We ran DFT-PBE on AlO$_{6}$Ti$_{3}$ (R3, No. 146) and found that its density of electronic states g(E) within roughly 0.2 eV on either side of the Fermi level is 0.595 states/eV per atom. We ran optB86b-vdW on Ge$_{2}$NiPd (Pmn2$_{1}$, No. 31) and found that its volume is 15.1 Å3/atom. When Al$_{4}$S$_{2}$SeTe (P3m1, No. 156) (+1% [11$\bar{2}$0] uniaxial strain) is calculated with MACE-MPA-0+D3(BJ) (machine-learned potential), the ΔE vs. the undeformed cell is 0.404 meV per atom and the uniaxial normal stress (compression negative) is 0.510 GPa. When Ga2AlPAs2 (P3m1) (+0.75% biaxial strain in the (11-20) plane) is calculated with GFN1-xTB (tight binding), the ΔE vs. the undeformed cell is 0.907 meV per atom and the average in-plane stress (σ$_{xx}$ + σ$_{yy}$)/2 (tensile > 0) is 0.855 GPa. When GaIn$_{2}$Sb$_{3}$ (Cc, No. 9) ((010)-plane biaxial strain: -1%) is calculated with DFT (LDA), the calculated energy band gap is 0.00 eV. When HfSn3Te8 (R-3m) is calculated with DFT-PBE, the mass per unit volume is 6.410 g/cc, the mean nearest-neighbor separation is 2.940 Å, the a-axis lattice constant is 8.285 Å, the lattice constant c is 20.33 Å and the average of the 3 shortest interatomic distances from the Te site is 2.988 Å. We ran DFT-PBEsol on As$_{5}$B$_{4}$Sc (R3m, No. 160) and found that its volume is 15.4 Å3/atom. We ran MACE-MPA-0 (machine-learned potential) on AuCr$_{2}$GaO$_{4}$ (C2/m, No. 12) (remark: not the ground state) and found that its bulk modulus B is 105 GPa. We ran revPBE on O$_{3}$SrTi (P6$_{3}$/mmc, No. 194) and found that its volume is 12.9 Å3/atom. Experiment gives O3SrTi (Pm-3m) a volume of 11.91 Å³/atom (diffraction). When face-centered cubic Ti (+1.6% axial strain along [110] at fixed cross-section) is calculated with GFN1-xTB (tight binding), the ΔE vs. the undeformed cell is 4.073 meV per atom and the uniaxial normal stress (compression negative) is 3.638 GPa. We ran DFT-PBE on WAl (R-3m) and found that its density of electronic states g(E) within roughly 0.2 eV on either side of the Fermi level is 0.557 states/eV per atom and its avg. Fermi velocity v$_{F}$ is 5.828 10⁵ m/s. We ran SevenNet-0+D3(BJ) (machine-learned potential) on ordered Hf$_{0.75}$Zr$_{0.25}$O$_{2}$ (Amm2, No. 38) ((001)-plane biaxial strain: -0.75%) and found that its ΔE vs. the undeformed cell is 2.085 meV per atom and its average in-plane stress (σ$_{xx}$ + σ$_{yy}$)/2 (tensile > 0) is -4.036 GPa. We ran MACE-MPA-0 (machine-learned potential) on HfO$_{4}$Sn (P$\bar{4}$m2, No. 115) (under 15 GPa pressure) and found that its volume is 10.7 Å3/atom. When Na₂CoSnO₄ (C2/m) (biaxial ε∥ = +2%, (001) plane) is calculated with DFT-PBE, the magnetic moment per atom is 0.38 μB/atom. When GeN$_{4}$Sn$_{2}$ (Pm, No. 6) is calculated with HSE06@PBE, the calculated minimum direct band gap is 1.432 eV. We ran GW (G₀W₀@PBE) on rhombohedral perovskite KNbO$_{3}$ and found that its calculated energy band gap is 3.85 eV. When CGa$_{2}$S (R3m, No. 160) (+2% [0001] uniaxial strain) is calculated with PET-OMat-S (machine-learned potential), the lowest zone-center optical phonon frequency (negative if imaginary) is 96.33 cm-1. When AsGaInN (R3m, No. 160) is calculated with PET-OMat-S (machine-learned potential) (remark: without LO-TO splitting), the ω$_{max}$(Γ) is 259 cm-1. When NbWSi (P-62m) is calculated with DFT-PBEsol, the Hill-averaged shear modulus G$_{H}$ is 124.2 GPa, the Hill Young's modulus E$_{H}$ is 319.0 GPa, the C11 is 408.6 GPa, the C12 is 171.8 GPa, the C13 is 179.3 GPa and the C33 is 344.7 GPa. When O$_{2}$Zr (Pbcn, No. 60) is calculated with rigid-ion Morse (force field), the volume is 12.6 Å3/atom. Experiment gives O2Zr (P21/c) a volume of 11.88 Å³/atom (diffraction). We ran DFT-r2SCAN on fcc Al and found that its C44 is 48.72 GPa. As measured, it has a C44 of 28 GPa (single crystal, 300 K). When ordered Mo$_{0.875}$W$_{0.125}$ (Im$\bar{3}$m, No. 229) (-2% [001] uniaxial strain) is calculated with EAM (force field), the volume is 15.5 Å3/atom. We ran DFT-r2SCAN on Fe$_{4}$Pt (R$\bar{3}$m, No. 166) (cell parameters taken from Fe$_{4}$Co) and found that its magnetic moment per atom is 2.31 μB/atom. We ran DFT-PBE on ordered ZnSe$_{0.5}$Te$_{0.5}$ (R3m, No. 160) (-3% (0001) biaxial strain, out-of-plane dimension fixed) and found that its lowest zone-center optical phonon frequency (negative if imaginary) is 44.99 cm-1.